{"formula": "orthorhombic perovskite sodium tantalate", "sg": "Pnma", "xc": "a Pourbaix diagram (r2SCAN, with tabulated energies of ions and oxides)", "maximum percentage of non-O, non-H atoms lost to dissolution or gas evolution at pH 1 from −0.7 to 0.7 V [%]": 50, "Pilling–Bedworth ratio for the O-containing solids formed at the material's least stable point from −0.7 to 0.7 V at pH 1": 0.0, "maximum aqueous decomposition free energy ΔG_pbx between −0.7 and 0.7 V at pH 1 [eV/atom]": 0.19}
{"formula": "chromium thiophosphate", "sg": "C2/m", "xc": "PBE", "E_form [eV/atom]": -0.45}
{"formula": "La₂BeNiO₆", "sg": "Fm3̄m", "xc": "r2SCAN", "E_form [eV/atom]": -2.68}
{"formula": "UIr₂As₂", "sg": "P4/nmm", "xc": "r2SCAN", "D_calc [g/cc]": 14.20, "decomposition energy ΔEd (compound minus competing phases) [meV/atom]": 130, "cohesive energy [eV/atom]": 5.70, "density of states at the Fermi energy [per eV per atom]": 0.51}
{"formula": "Sc2S3-type lutetium(III) selenide", "xc": "PBEsol", "E_form [eV/atom]": -1.81}
{"formula": "TaIrB", "sg": "Pmma", "xc": "PBE", "atomic volume [Å³ per atom]": 12.6}
{"formula": "niobium oxynitride", "sg": "P3m1", "xc": "r2SCAN+rVV10", "E_form [eV/atom]": -1.70}
{"formula": "NaLiCo₂O₄", "sg": "P6₃/mmc", "xc": "r2SCAN+rVV10", "E_form [eV/atom]": -1.70}